DFT results

Q: What does hybrid DFT (HSE06) give for the (100) surface of TlZnPO4 (space group P2_1) (Tl termination above O, from the bulk band edges)?
A: The electron affinity χ is 1.8 eV.

Q: What does r²SCAN+rVV10 give for the (100) surface of half-Heusler YbPdBi (a half layer of Pd termination above YbBi)?
A: The outward displacement of the outermost Pd atoms relative to the slab centre is -0.34 Å.

Q: What does DFT (r2SCAN) give for a dilute Co solute in SrAu2Si2 (space group I4/mmm) (remark: it replaces Au; with a chemical potential of -0.38 eV for the replaced atom)?
A: The heat of solution ΔH_sol from the pure element is 0.16 eV.

Task: estimate the DFT (r2SCAN) result for γ-Na2B4O7.
Answer: volume per atom 10 A^3/atom
In the lab, it shows a volume of 10.14 Å³/atom (298 K, diffraction).

Task: estimate the DFT (r2SCAN) result for a defect pair of a substitutional Cl impurity at the O site and a substitutional Na impurity at the Cu site (Cl_O–Na_Cu) in cuprite Cu2O (remark: Cl_O–Na_Cu(-1) has rearranged away from the named sites; the host may rearrange around Cl_O(-1)).
Answer: Eb for (Cl_O-Na_Cu) (q = -1) formed from Cl_O (q = -1) + Na_Cu (q = 0) (positive if bound) 0.46 eV

Q: What does RPA+ on HSE06's orbitals give for B_i diffusion in CdTe (1+ charge state) (remark: this method missed its lab check)?
A: The migration energy barrier for 3D percolation is 0.62 eV.

Task: estimate the r²SCAN with HSE06 band edges result for a substitutional O impurity at the N site (O_N) in Ba(N3)2 (space group P2_1/m) (Wyckoff position 2e at (0.78, 0.25, 0.58), chemical potentials fixed by the host's decomposition products) (remark: further charges may be stable).
Answer: energy of defect formation with the Fermi level at the gap centre 2.83 eV

Task: estimate the r²SCAN with HSE06 band edges result for Al on Mg's site in Mg2GeO4 (space group Imma) (site 4c at 0.25 0.25 0.25, in the growth that favours it most) (remark: further charges may be stable).
Answer: E_form at the VBM (q = +1) -3.47 eV and E_form at the VBM (q = -1) 6.53 eV

Q: What does r²SCAN+rVV10 with HSE06 band edges give for the H vacancy (V_H) in C9H5N3 (space group P2_1/c) (Wyckoff position 4e at (0.16, 0.6, 0.57), chemical potentials fixed by the host's decomposition products)?
A: The E_form at the VBM (q = +1) is 0.24 eV, the E_form at the VBM (q = 0) is 1.66 eV and the E_form at the VBM (q = -1) is 5.33 eV.

Q: What does r²SCAN+rVV10 with HSE06 band edges give for a substitutional Dy impurity at the Cd site (Dy_Cd) in Cd2SnSiAs4 (space group I-4) (2c site (0, 0.5, 0.25), most favorable growth conditions for this defect)?
A: The energy of defect formation with the Fermi level at the gap centre is 1.56 eV.

Q: What does hybrid DFT (HSE06) give for a substitutional Mg impurity at the Si site (Mg_Si) in β-Si3N4 (space group P6_3/m) (remark: further charges may be stable)?
A: The emission FWHM at room temperature for electron capture in charge state -1 is 0.69 eV.

Task: estimate the DFT (r2SCAN) result for the neutral Ga vacancy (V_Ga) in Ba4Ga2O7 (space group P2_1/c) (Wyckoff 4e, x = 0.07, y = 0.07, z = 0.2, gallium-rich growth conditions).
Answer: ΔEf 6.9 eV

Q: What does r²SCAN with HSE06 band edges give for the In vacancy (V_In) in In2TeO6 (space group P321) (Wyckoff 3f, x = 0.71, y = 0, z = 0.5)?
A: The (3-/2-) charge transition level above the VBM is 2.42 eV and the (3-/2-) charge transition level below the CBM is 0.67 eV.

Task: estimate the DFT (r2SCAN) result for the (001) surface of H-type La2Si2O7 (space group P-1) (ending in O over LaO3 and, on the other side, ending in O over O and LaO2).
Answer: γ_avg 0.78 J/m^2, occupied surface-state level above the bulk VBM 0.46 eV, energy separation of unfilled surface states below the conduction-band bottom 0.36 eV and mean direction-averaged surface stress (tensile positive) 0.9 N/m

Q: What does hybrid DFT (HSE06) give for the (33-1) surface of Mg3TeSe2 (space group Cc) (Mg2TeSe2 termination above Mg, from the bulk band edges)?
A: The electron affinity χ is 3.2 eV.

Task: estimate the hybrid DFT (HSE06) result for the Si vacancy (V_Si) in AgCuCdSiSe4 (space group I-4).
Answer: (+/2+) charge transition level above the VBM 0.48 eV and (+/2+) charge transition level below the CBM 0.89 eV

Q: What does DFT (r2SCAN) give for CeNiSn (space group Pnma)?
A: The net magnetic moment μ is 0.0 μ_B/atom.

Task: estimate the DFT (r2SCAN) result for Cu2GeTeS2 (space group Imm2).
Answer: calculated bandgap 0.3 eV

Task: estimate the DFT (r2SCAN) result for the (010) surface of Ge3O4 (space group Pbam) (Ge termination above O and O).
Answer: calculated band gap at the surface 1.88 eV

Task: estimate the r²SCAN with HSE06 band edges result for Cl on S's site in RuPS (space group P21/c).
Answer: number of singly occupied orbitals in the +1 charge state 0.00, number of singly occupied orbitals in the 0 charge state 1 and number of singly occupied orbitals in the -1 charge state 0.00

Q: What does hybrid DFT (HSE06) give for La on Sr's site in Sr6SnO8 (space group Fm-3m) (remark: further charges may be stable)?
A: The (0/+) charge transition level above the VBM is 3.93 eV and the (0/+) charge transition level below the CBM is 0.04 eV.

Q: What does hybrid DFT (HSE06) give for Si vacancy in CaGeSiO5 (space group C2/c)?
A: The (3-/2-) charge transition level above the VBM is 3.33 eV, the (3-/2-) charge transition level below the CBM is 2.39 eV, the (4-/3-) charge transition level above the VBM is 3.35 eV and the (4-/3-) charge transition level below the CBM is 2.37 eV.

Q: What does DFT (r2SCAN) give for a self-trapped hole in La3MgAlS7 (space group P63) (remark: no self-trapped carrier was found)?
A: The polaron stabilization energy is 0.00 eV.

Q: What does hybrid DFT (HSE06) give for the (010) surface of Y3CoO6 (space group Cmc2_1) (2 O termination above O and 3 Y, from the bulk band edges)?
A: The valence band maximum below the vacuum level is 7.2 eV.